Calculated properties

## TlGaTe2 (thallium gallium telluride) (space group I4/mcm)
r2SCAN+rVV10 results
average volume per atom: 30.6 A^3/atom
experiment: volume 30.48 Å³/atom (diffraction)

## WFeP (space group Pnma)
r2SCAN results
average volume per atom: 11.9 A^3/atom

## CsS2 (space group Cm)
r2SCAN+rVV10 results
average volume per atom: 33.1 A^3/atom

## ScInF6 (space group P312)
r2SCAN+rVV10 results
average volume per atom: 16.0 A^3/atom

## Sc5Sb3 (space group P4/nmm)
PBEsol results
average volume per atom: 22.9 A^3/atom

## RbLiIn2O4 (space group R-3m)
r2SCAN results
average volume per atom: 13.2 A^3/atom

## AlRh2V3O12 (space group Cmcm)
LDA results
average volume per atom: 11.2 A^3/atom

## AgH (silver hydride) (space group F-43m)
r2SCAN+rVV10 results
average volume per atom: 11.2 A^3/atom

## Mo5AlSi9 (space group I4), spin-unpolarized
r2SCAN results
average volume per atom: 13.5 A^3/atom

## RbPa2As3 (space group P-3m1)
PBE results
average volume per atom: 29.0 A^3/atom

## Cu2RhIrO4 (space group R-3m)
r2SCAN results
average volume per atom: 12.0 A^3/atom

## ZrGeSb (space group P4/nmm)
r2SCAN+rVV10 results
average volume per atom: 21.0 A^3/atom